DFT results

Compound & Space group & System & Method & Remark & Result & experiment \\
\hline
BaSrGeAs2 & P21 & -0.75% biaxial strain in the (001) plane & r2SCAN & - & hole eff. mass (directional harmonic avg.) 0.764 m₀; E(ε) − E(0) 1.029 meV/atom; average in-plane stress (σ_xx + σ_yy)/2 (tensile > 0) -0.672 GPa & - \\
Fe5Te4 & I4/m & - & MACE-MPA-0 (machine-learned potential) & - & incompressibility 53 GPa & - \\
FeIr3 & Pm-3m & - & PET-OMat-S (machine-learned potential) & - & mean atomic volume 13.9 Å³/atom & - \\
Cu3Ag & I4/mmm & on the lattice of Cu3In & HISS & - & computed bandgap 0.00 eV & - \\
Ga5Sb2AsS3 & Pmm2 & - & PET-OMAD-S (machine-learned potential) & - & formation energy per atom -0.36 eV atom⁻¹ & - \\
Ta5Al6 & Cmmm & - & BLYP & doubtful: it includes the strain energy of another functional's geometry & formation energy per atom -0.16 eV atom⁻¹ & - \\
Na2LaYSe4 & P2/m & - & PET-MAD-S 1.6 (machine-learned potential) & - & G_VRH 25.33 GPa; Young's modulus (Voigt–Reuss–Hill average) 62.02 GPa; isotropic Poisson ratio (VRH) 0.224; polycrystalline P-wave velocity 3.959 km s⁻¹; S-wave velocity of the polycrystalline material 2.361 km s⁻¹; Debye temperature from elastic constants 259.6 K & - \\
SrCuTeF & P4/nmm & - & PBEsol & - & mass per unit volume 6.167 g/cm³; average nearest-neighbour interatomic distance 2.563 Å; lattice constant a 4.204 Å; c-axis lattice parameter 9.073 Å; average of the 4 shortest interatomic distances from the Te site 2.631 Å & a = 4.247, c = 9.2 Å (diffraction cell quoted from ICSD entry 183708) \\
ZrGeSiN4 & Imma & +1% biaxial strain in the (001) plane & MACE-MPA-0 (machine-learned potential) & - & mean atomic volume 11.1 Å³/atom & - \\
Au3Ge & Pm-3m & - & PET-OMat-S (machine-learned potential) & - & ΔE relative to Pmmn 51.68 meV/atom & - \\
CdZrO3 & Pnma & at 10 GPa & vdW-DF2 & - & mean atomic volume 12.9 Å³/atom & - \\
Ti3PtS8 & R-3m & +4.5% biaxial strain in the (0001) plane, other dimensions held & evGW@r2SCAN & - & computed bandgap 1.63 eV & - \\
SrCaMgPAs & Cmc21 & +1.2% biaxial strain in the (100) plane & PBEsol & - & average electron effective mass 0.33 m₀ & - \\
Y2Cu2S5 & P42/m & - & PET-OMat-S (machine-learned potential) & - & C11 94.45 GPa; C12 62.51 GPa; C13 38.70 GPa; C33 158.6 GPa; C44 -15.05 GPa & - \\
Ga2SSe2 & R3m & - & r2SCAN+D3(BJ) & - & mean atomic volume 20.7 Å³/atom & - \\
ScGe3O6H3 & R3m & - & WC & doubtful: it includes the strain energy of another functional's geometry & formation energy per atom -1.39 eV atom⁻¹ & - \\
ordered Sn2Si2H3Cl5 & P-1 & - & GLLB-SC & doubtful & hole eff. mass (directional harmonic avg.) 2.606 m₀ & - \\
Nb9S8 & P1 & - & PET-OMat-S (machine-learned potential) & - & incompressibility 108 GPa & - \\
Hf3Fe & Pm-3n & - & r2SCAN+rVV10 & not the ground state & computed bandgap 0.00 eV & - \\
PtPdCu3 & Imm2 & - & EAM (force field) & - & G_VRH 38.51 GPa; Young's modulus (Voigt–Reuss–Hill average) 105.4 GPa; isotropic Poisson ratio (VRH) 0.369; polycrystalline P-wave velocity 3.817 km s⁻¹; S-wave velocity of the polycrystalline material 1.741 km s⁻¹; Debye temperature from elastic constants 249.3 K & - \\
Sr2ZrIrO6 & C2/m & at 6 GPa & r2SCAN & - & net magnetic moment μ 0.10 μB/atom & - \\
IrRhSi2 & P21/m & -1% biaxial strain in the (010) plane & PBEsol & doubtful: the average over energy may be far from the value at the Fermi level itself, and can even change the other way & density of states within about 0.2 eV of the Fermi energy 0.367 states/eV per atom & - \\
Sc2HfNiCu2Al3 & Amm2 & +1.2% biaxial strain in the (001) plane & r2SCAN & - & longest Ni–neighbour distance in the first coordination sphere 2.806 Å; lattice strain Δd/d_0 of the (001) planes -1.012 % & - \\
K2CdSnBr6 & R3 & - & AM05 & - & average electron effective mass 0.38 m₀ & - \\